Computed values

formula  symmetry  case  method  remark  result  experimental value
monoclinic AcCN2F  P21/m  -  mBEEF  -  computed E_gap 4.20 eV  -
tetragonal rutile VO2  -  substitutional lutetium on the vanadium site (Lu_V), sublattice concentration 1/8  r²SCAN  -  mean density of states in a window of roughly ±0.4 eV centred on EF 0.369 states/eV per atom; spin polarization near EF 99.25 %; total spin magnetic moment of the cell 6 μ_B; maximum local spin moment 0.939 μ_B  -
MoO3-II  P21/m  Pd substituting for Mo, 1 in 8  r2SCAN+rVV10  -  total spin magnetic moment of the cell 2 μ_B; maximum local spin moment 0.821 μ_B  -
trigonal ordered TaWS1.5Se2.5  P3m1  neutral sulfur-site vacancy (V_S) (site 2 of 3), 36-atom supercell, elemental reference states  r²SCAN  doubtful: it includes the strain energy of another functional's geometry  formation energy E_f 3.77 eV  -
hexagonal Hf4C2AsTe(11-20) surface  P-6m2  film thickness 8.6 Å  PBEsol  -  workfunction 3.99 eV  -
tetragonal CaRh2GaGe  P4/nmm  -  HSE06  doubtful: it includes the strain energy of another functional's geometry  heat of formation -0.91 eV/atom  -
orthorhombic ordered Ga0.75Al0.25As  Pmm2  substitutional silicon on the gallium site (Si_Ga) (site 2 of 2), sublattice concentration 1/12  PBEsol  doubtful  substitution energy 1.40 eV  -
Cu2SiS3  Fdd2  (010) surface, 5.5 Å film  r²SCAN  doubtful: the gap is so narrow that the bands may be crossed or inverted  computed E_gap 0.10 eV  bulk Cu2SiS3 (Cc): band gap 2.56 eV (powder)
orthorhombic CrPt5  Cmmm  -  r²SCAN  -  mean density of states in a window of roughly ±0.2 eV centred on EF 1.255 states/eV per atom; spin polarization near EF 39.13 %; maximum local spin moment 3.107 μ_B  -
monoclinic AuSnSbTe3  P21/m  -  PBEsol  -  V/N 28.9 Å³/atom  -
PtPdNi2  R3m  (11-20) surface, 8.0 Å film  HSE06  -  computed E_gap 0.00 eV  -
Ir2CuO6  P42/mnm  -  PBEsol  -  mean density of states in a window of roughly ±0.4 eV centred on EF 0.671 states/eV per atom  -